With r2SCAN+D3(BJ), we obtain for As₄Te₅ (#11) a cell volume per atom of 33.0 A^3/atom.

With PET-OMat-S (machine-learned potential), we obtain for MgSbSe2Br (C2/m) a cell volume per atom of 27.4 A^3/atom.

Calculations on BaMgO2 (P4/nmm) with rigid-ion Morse (force field) yield a cell volume per atom of 15.2 A^3/atom.

Calculations on L12 GaPt₃ (#221) with r2SCAN meta-GGA yield a cell volume per atom of 14.9 A^3/atom. In the lab, GaPt3 (P4/mbm) shows a volume of 14.76 Å³/atom (diffraction).

Calculations on Al₃In₃NP₅ (#156) with HSE06 hybrid DFT yield a cell volume per atom of 21.2 A^3/atom.

Calculations on Y₃Sc₅N₈ (#99) with r2SCAN meta-GGA yield a cell volume per atom of 12.7 A^3/atom.

With PET-MAD-S 1.6 (machine-learned potential), we obtain for GaIn₅As₆ (#156) a cell volume per atom of 27.5 A^3/atom.

With SG4, we obtain for Ga₃NiLa₄ (#25) a cell volume per atom of 25.2 A^3/atom.